Simulation summary

* HfVMo<sub>2</sub> (P2/m): DFT (PBEsol) density of states within about 0.4 eV of the Fermi level 1.023 states/eV per atom
* AgCuNiSn (Pmn21), (100) surface, 6.5 Å film: DFT (PBEsol) calculated band gap 0.00 eV
* MoRu(11-20) surface (P-6m2), 8.3 Å film: PET-OMat-S (machine-learned potential) surface energy 2.56 J/m2
* In<sub>4</sub>AlAsSb<sub>4</sub> (Cm), Cd-on-In substitution (Cd<sub>In</sub>) (site 1 of 4), 1 in 12: r2SCAN meta-GGA substitution energy 0.64 eV
* MgCuAl<sub>4</sub>O<sub>8</sub> (F-43m), neutral O monovacancy (V<sub>O</sub>) (next to 3 Al and 1 Cu), 28-atom cell: DFT (PBEsol) (remark: doubtful) net spin moment of the cell 0.001 μB
* Ba2CuHgS4 (P4/mmm), Ga substituting for Hg, 1 in 4: PET-OMAD-S (machine-learned potential) substitution energy 0.40 eV
* Mg<sub>2</sub>CdZn<sub>2</sub>O<sub>5</sub> (Cm), neutral Zn monovacancy (V<sub>Zn</sub>) (site 1 of 2), 30-atom cell: r2SCAN meta-GGA net spin moment of the cell 2 μB, largest spin moment on one atom 0.369 μB
* YAgF<sub>4</sub> (R-3m), neutral Ag monovacancy (V<sub>Ag</sub>), 24-atom cell: DFT (PBE) net spin moment of the cell 1 μB, largest spin moment on one atom 0.226 μB
* InSbTe<sub>3</sub> (R3m), two-dimensional (2D) nanosheet, 3 layers: DFT-LDA (remark: doubtful) density of states within about 0.2 eV of the Fermi level 0.170 states/eV per atom
* Fe<sub>2</sub>ZrSi<sub>2</sub>(100) surface (I4/mmm), 5.7 Å film: DFT (PBE) (remark: doubtful: it includes the strain energy of another functional's geometry) surface energy 2.63 J/m2
* ordered KI<sub>0.25</sub>Cl<sub>0.75</sub> (Pm-3m), neutral K monovacancy (V<sub>K</sub>) (next to 4 Cl and 2 I), 32-atom cell: PW91 net spin moment of the cell 1 μB, largest spin moment on one atom 0.453 μB
* WZ AlAs(10-10) surface, 13.9 Å film: SCAN ionization energy 5.59 eV; vs measured: AlAs (F-43m): ionisation energy = 6 eV
* Te (Pm-3m): r2SCAN+D3(BJ) density of states within about 0.2 eV of the Fermi level 0.544 states/eV per atom, mean Fermi velocity 16.09 10⁵ m/s
* La<sub>4</sub>HfZr<sub>2</sub>O<sub>12</sub> (R-3): DFT (PBEsol) mean electron mass 1.38 m_e
* MgSn<sub>3</sub>O<sub>4</sub> (I4mm), two-dimensional (2D) nanosheet, 1 layer: PBE+D3(BJ) energy of formation -1.45 eV/atom
* ScGe<sub>2</sub>SbS<sub>5</sub> (P3m1): DFT-LDA hole mass (harmonic mean over directions) 0.575 m_e
* Zn3O2S (Imm2), (100) surface, 6.9 Å film: HSE06@PBE calculated smallest direct gap 3.256 eV
* In<sub>3</sub>P<sub>2</sub>Sb(100) surface (Imm2), 8.6 Å film: DFT (PBEsol) surface energy 0.55 J/m2
* SbAs<sub>4</sub> (C2/m): DFT (PBEsol) density of states within about 0.4 eV of the Fermi level 0.160 states/eV per atom
* CaZn<sub>2</sub>Ge<sub>2</sub> (P4/nmm): DFT (PBEsol) volume 18.8 Å³/atom; vs measured: CaZn2Ge2 (I4/mmm): volume = 19.23 Å³/atom (diffraction)
* WMoSe4 (P-6m2), neutral Se-on-W antisite, 24-atom cell, from the pure elements: DFT-LDA defect formation energy 4.92 eV
* Sc<sub>2</sub>GaAlO<sub>6</sub> (Cm), neutral Sc monovacancy (V<sub>Sc</sub>) (6-fold site), 30-atom cell, from the pure elements: SevenNet-l3i5 (machine-learned potential) defect formation energy 10.92 eV
* InAlPSb(11-20) surface (R3m), 8.4 Å film: DFT (PBE) electron affinity 3.99 eV
* W<sub>2</sub>MoN<sub>3</sub>(010) surface (Cm), 8.6 Å film: DFT (PBE) work function 4.43 eV